First-principles data

chalcopyrite AgTlS<sub>2</sub>, temperature: 300
functional: HSE06
lattice thermal conductivity in its best direction at 300 K by the Boltzmann equation in HSE06: 2.44 W/(m K)
mean lattice thermal conductivity with one isotope of each element at 300 K by the Boltzmann equation in HSE06: 2.24 W/(m K)
share of the heat-carrying phonons' scattering that is by four-phonon collisions at 300 K by the Boltzmann equation in HSE06: 39.0 %
free path beyond which half of the heat is carried at 300 K by the Boltzmann equation in HSE06: 84.8 nm
lattice thermal conductivity along a at 300 K by the Boltzmann equation in HSE06: 2.13 W/(m K)
lattice thermal conductivity along b at 300 K by the Boltzmann equation in HSE06: 2.13 W/(m K)

monoclinic phosphorus pentoxide in No. 15
functional: HSE06
calculated band gap: 7.2 eV
measured: P2O5 (amorphous): optical gap 8.6 eV (UV absorption edge)

tetragonal Ag<sub>2</sub>CuGe<sub>2</sub>Si<sub>3</sub>P<sub>6</sub> in No. 121
functional: HSE06
calculated band gap: 0.8 eV

orthorhombic Al<sub>2</sub>ZnAs<sub>2</sub>S in No. 36, temperature: 300
functional: r2SCAN
lattice thermal conductivity in its best direction at 300 K by the Boltzmann equation in r2SCAN: 19.47 W/(m K)
mean lattice thermal conductivity with one isotope of each element at 300 K by the Boltzmann equation in r2SCAN: 19.02 W/(m K)
share of the heat-carrying phonons' scattering that is by four-phonon collisions at 300 K by the Boltzmann equation in r2SCAN: 12.0 %
free path beyond which half of the heat is carried at 300 K by the Boltzmann equation in r2SCAN: 304.0 nm
lattice thermal conductivity along a at 300 K by the Boltzmann equation in r2SCAN: 18.47 W/(m K)
lattice thermal conductivity along b at 300 K by the Boltzmann equation in r2SCAN: 17.79 W/(m K)

cubic Be<sub>3</sub>Co<sub>4</sub>Si in No. 229, (211) slab, spin polarization neglected
functional: r2SCAN
surface energy: 3.3 J/m²

VMoTe2Cl2 in P3m1, temperature: 300, grain: 50
functional: r2SCAN+rVV10
remark: without scattering by spins
lattice thermal conductivity in its best direction at 300 K by the Boltzmann equation in r2SCAN: 22.92 W/(m K)
mean lattice thermal conductivity with one isotope of each element at 300 K by the Boltzmann equation in r2SCAN: 16.30 W/(m K)
lattice thermal conductivity along a at 300 K by the Boltzmann equation in r2SCAN: 22.92 W/(m K)
lattice thermal conductivity along b at 300 K by the Boltzmann equation in r2SCAN: 22.92 W/(m K)
lattice thermal conductivity along c at 300 K by the Boltzmann equation in r2SCAN: 0.66 W/(m K)

As3Se2 in R-3m
functional: G0W0 from r2SCAN
lifetime of electrons at 2 eV by G0W0: 17.9 fs
inelastic mean free path of electrons at 2 eV by G0W0: 11.8 nm
inelastic mean free path of electrons at 5 eV by G0W0: 1.7 nm
lifetime of holes at 2 eV by G0W0: 4.5 fs
inelastic mean free path of holes at 2 eV by G0W0: 3.0 nm

rhombohedral Mo<sub>4</sub>RhCr<sub>3</sub>Cu<sub>6</sub>O<sub>24</sub> in No. 148
functional: r2SCAN
shear modulus: 114 GPa
Young's modulus: 291 GPa

tetragonal Sn<sub>3</sub>GaInMg<sub>3</sub>Sb<sub>8</sub> in No. 81, (210) slab
functional: r2SCAN
surface energy: 0.6 J/m²

tetragonal BePt<sub>6</sub>RhTiSi in No. 107
functional: r2SCAN
volume: 15 Å³ per atom

orthorhombic Ni<sub>2</sub>NaO<sub>4</sub> in No. 59
functional: r2SCAN+U
remark: the magnetic order is undecided
magnetic moment: 0.0 μB per atom

cubic Ti<sub>3</sub>Ga<sub>3</sub>Na<sub>4</sub>O<sub>12</sub>Cl in No. 218
functional: r2SCAN
volume: 17 Å³ per atom

hexagonal Tl<sub>4</sub>Os<sub>7</sub>ThPr<sub>22</sub> in No. 186
functional: r2SCAN, from the Fermi surface
mean plasma frequency: 0.85 eV

monoclinic SnNa<sub>2</sub>S<sub>3</sub> in No. 12
functional: r2SCAN+rVV10
density-of-states mass of the electrons: 1.82 mₑ
density-of-states mass of the holes: 5.50 mₑ
electrons' least distance to the next band, among the states near their edge: 0.24 eV
electron mass in the lightest direction: 0.76 mₑ
electron mass in the heaviest direction: 1.27 mₑ
distance from the electrons' edge to the other spin's: 0.00 eV

monoclinic tetraphosphorus hexasulfide in No. 14, (010) slab
functional: r2SCAN+rVV10
surface energy: 0.1 J/m²

Ba(IO3)2 in C2/c
functional: r2SCAN+rVV10
density: 5.03 g/cm³
energy above competing phases: -125 meV/atom
cohesive energy: 3.66 eV/atom
measured: density 5.23 g/cm³ (293 K)

beta-Ti3Au in Pm-3n
functional: r2SCAN
spin polarisation of the current, negative for the minority spin: 0.00 %
lowest plasma frequency of any direction: 2.56 eV
highest plasma frequency of any direction: 2.56 eV
resistivity times mean free path: 17.5 10⁻¹⁶ Ω m²
resistivity times mean free path, along the best axis: 17.5 10⁻¹⁶ Ω m²
resistivity times mean free path, along the worst axis: 17.5 10⁻¹⁶ Ω m²

orthorhombic Al<sub>3</sub>BeNi in No. 63, spin-orbit: if heavy
functional: phonons alone in r2SCAN, at 300 K
phonon-limited resistivity at 300 K in r2SCAN, with any correction for spin-orbit coupling: 9.99 μΩ cm
mean free path of electrons at 300 K in r2SCAN, with any correction for spin-orbit coupling: 18.8 nm

trigonal SbAsSe<sub>3</sub> in No. 156
functional: r2SCAN+rVV10
calculated least direct gap: 0.58 eV

titanium dioxide-II in No. 60
functional: TASK
calculated band gap: 3.4 eV
measured: TiO2 (Pbcn): band gap 3.18 eV (powder, nanostructure, valence-loss EELS and UV-VIS diffuse reflectance)

rhombohedral YTbSe<sub>2</sub> in No. 166
functional: r2SCAN
remark: 4f moments left out
magnetic moment: 0.0 μB per atom

CdNiPtO4 in P4122
functional: r2SCAN+U
calculated band gap: 1.9 eV

BaTa4O8 in P-6m2
functional: r2SCAN
density: 8.16 g/cm³
cohesive energy: 7.17 eV/atom
states at Fermi level: 0.295 per eV per atom

rhombohedral Ag<sub>3</sub>YTe<sub>3</sub> in No. 148
functional: a thermal average over PBEsol's bands (fitted to HSE06's, with spin-orbit coupling)
remark: not converged
electrons' conductivity mass on HSE06's bands: 0.311 mₑ